First-principles data

rhombohedral CaPdAuGa in R3m by r2SCAN (remark: doubtful: two programs disagree under PBEsol) → ρλ figure of merit for basal-plane transport 8.654 10⁻¹⁶ Ω m², c-axis resistivity scaling figure of merit (ρ$_{0λ}$) 22.87 10⁻¹⁶ Ω m²
tetragonal TiCd$_2$Sn in P4/mmm, fixed TiAu$_2$Sn cell by r2SCAN → ρλ figure of merit for basal-plane transport 16.84 10⁻¹⁶ Ω m², c-axis resistivity scaling figure of merit (ρ$_{0λ}$) 18.44 10⁻¹⁶ Ω m²
Ta2SiP in P4mm, on the lattice of W2SiP by r2SCAN → ρλ figure of merit for basal-plane transport 9.833 10⁻¹⁶ Ω m², c-axis resistivity scaling figure of merit (ρ$_{0λ}$) 25.35 10⁻¹⁶ Ω m²
SrPdSi3 in I4mm by PBEsol → ρλ figure of merit for basal-plane transport 12.93 10⁻¹⁶ Ω m², c-axis resistivity scaling figure of merit (ρ$_{0λ}$) 21.63 10⁻¹⁶ Ω m², ν$_H$ 0.292, longitudinal wave speed c$_L$ in a polycrystal 5.608 km/s, shear sound speed (polycrystalline) 3.042 km/s, Debye temperature from elastic wave velocities 384.2 K [experiment: Debye temperature 359 K (polycrystal, calorimetric, low-temperature heat capacity)]
tetragonal MgRhNi$_2$C in P4/mmm, fixed MgCoNi$_2$C cell by r2SCAN → ρλ figure of merit for basal-plane transport 18.90 10⁻¹⁶ Ω m², c-axis resistivity scaling figure of merit (ρ$_{0λ}$) 10.11 10⁻¹⁶ Ω m²
tetragonal Mo$_2$Rh in I4/mmm by r2SCAN → ρλ figure of merit for basal-plane transport 8.678 10⁻¹⁶ Ω m², c-axis resistivity scaling figure of merit (ρ$_{0λ}$) 11.61 10⁻¹⁶ Ω m²
tetragonal YZrIn in I4mm by r2SCAN → ρλ figure of merit for basal-plane transport 13.56 10⁻¹⁶ Ω m², c-axis resistivity scaling figure of merit (ρ$_{0λ}$) 31.65 10⁻¹⁶ Ω m²
trigonal BaSrPt$_2$As$_2$ in P$\bar{3}$m1 by PBEsol → ρλ figure of merit for basal-plane transport 10.50 10⁻¹⁶ Ω m², c-axis resistivity scaling figure of merit (ρ$_{0λ}$) 53.91 10⁻¹⁶ Ω m², ν$_H$ 0.316, longitudinal wave speed c$_L$ in a polycrystal 3.739 km/s, shear sound speed (polycrystalline) 1.941 km/s, Debye temperature from elastic wave velocities 223.7 K
hexagonal HfBe$_2$ in P6/mmm by r2SCAN → ρλ figure of merit for basal-plane transport 10.72 10⁻¹⁶ Ω m², c-axis resistivity scaling figure of merit (ρ$_{0λ}$) 6.873 10⁻¹⁶ Ω m²
tetragonal Nb$_2$MoAu$_2$ in I4/mmm by PBEsol → ρλ figure of merit for basal-plane transport 17.77 10⁻¹⁶ Ω m², c-axis resistivity scaling figure of merit (ρ$_{0λ}$) 12.63 10⁻¹⁶ Ω m², ν$_H$ 0.346, longitudinal wave speed c$_L$ in a polycrystal 4.828 km/s, shear sound speed (polycrystalline) 2.342 km/s, Debye temperature from elastic wave velocities 306.2 K
rhombohedral Sr$_2$MgAl in R3m by r2SCAN → ρλ figure of merit for basal-plane transport 22.55 10⁻¹⁶ Ω m², c-axis resistivity scaling figure of merit (ρ$_{0λ}$) 17.57 10⁻¹⁶ Ω m²
PtAu in P63/mmc by r2SCAN → ρλ figure of merit for basal-plane transport 7.321 10⁻¹⁶ Ω m², c-axis resistivity scaling figure of merit (ρ$_{0λ}$) 12.53 10⁻¹⁶ Ω m²
ScHfO in P4/nmm by PBEsol → ρλ figure of merit for basal-plane transport 15.21 10⁻¹⁶ Ω m², c-axis resistivity scaling figure of merit (ρ$_{0λ}$) 10.30 10⁻¹⁶ Ω m², ν$_H$ 0.267, longitudinal wave speed c$_L$ in a polycrystal 5.318 km/s, shear sound speed (polycrystalline) 2.998 km/s, Debye temperature from elastic wave velocities 407.2 K
BaCuIn in P-6m2 by SG4 → ρλ figure of merit for basal-plane transport 15.81 10⁻¹⁶ Ω m², c-axis resistivity scaling figure of merit (ρ$_{0λ}$) 12.93 10⁻¹⁶ Ω m²
Pd3Al in I4/mmm by r2SCAN → ρλ figure of merit for basal-plane transport 12.70 10⁻¹⁶ Ω m², c-axis resistivity scaling figure of merit (ρ$_{0λ}$) 8.139 10⁻¹⁶ Ω m²
tetragonal NiCuZnAl in P4mm, fixed PdCuZnAl cell by PBEsol → ρλ figure of merit for basal-plane transport 8.069 10⁻¹⁶ Ω m², c-axis resistivity scaling figure of merit (ρ$_{0λ}$) 8.545 10⁻¹⁶ Ω m²
tetragonal HfRh$_2$Cu in P4/mmm by r2SCAN → ρλ figure of merit for basal-plane transport 9.481 10⁻¹⁶ Ω m², c-axis resistivity scaling figure of merit (ρ$_{0λ}$) 16.87 10⁻¹⁶ Ω m²
hexagonal TaRhPt in P6$_3$/mmc by PBEsol → ρλ figure of merit for basal-plane transport 26.93 10⁻¹⁶ Ω m², c-axis resistivity scaling figure of merit (ρ$_{0λ}$) 25.18 10⁻¹⁶ Ω m², ν$_H$ 0.368, longitudinal wave speed c$_L$ in a polycrystal 4.707 km/s, shear sound speed (polycrystalline) 2.151 km/s, Debye temperature from elastic wave velocities 290.6 K
B11 TiAu in P4/nmm by r2SCAN → ρλ figure of merit for basal-plane transport 11.24 10⁻¹⁶ Ω m², c-axis resistivity scaling figure of merit (ρ$_{0λ}$) 27.02 10⁻¹⁶ Ω m²
hexagonal PdSn in P6$_3$/mmc, fixed AuSn cell by r2SCAN → ρλ figure of merit for basal-plane transport 8.147 10⁻¹⁶ Ω m², c-axis resistivity scaling figure of merit (ρ$_{0λ}$) 16.41 10⁻¹⁶ Ω m²
CaN2 in I4/mmm by r2SCAN → ρλ figure of merit for basal-plane transport 13.73 10⁻¹⁶ Ω m², c-axis resistivity scaling figure of merit (ρ$_{0λ}$) 6.493 10⁻¹⁶ Ω m²
rhombohedral Y$_2$PdTe in R$\bar{3}$m by r2SCAN → ρλ figure of merit for basal-plane transport 26.69 10⁻¹⁶ Ω m², c-axis resistivity scaling figure of merit (ρ$_{0λ}$) 20.45 10⁻¹⁶ Ω m²
tetragonal RuGa$_2$ in P4/mmm by r2SCAN → ρλ figure of merit for basal-plane transport 9.706 10⁻¹⁶ Ω m², c-axis resistivity scaling figure of merit (ρ$_{0λ}$) 11.45 10⁻¹⁶ Ω m²
rhombohedral Ca$_2$Rh$_3$Sb in R$\bar{3}$m by PBEsol → ρλ figure of merit for basal-plane transport 21.50 10⁻¹⁶ Ω m², c-axis resistivity scaling figure of merit (ρ$_{0λ}$) 15.44 10⁻¹⁶ Ω m², ν$_H$ 0.314, longitudinal wave speed c$_L$ in a polycrystal 5.016 km/s, shear sound speed (polycrystalline) 2.614 km/s, Debye temperature from elastic wave velocities 328.5 K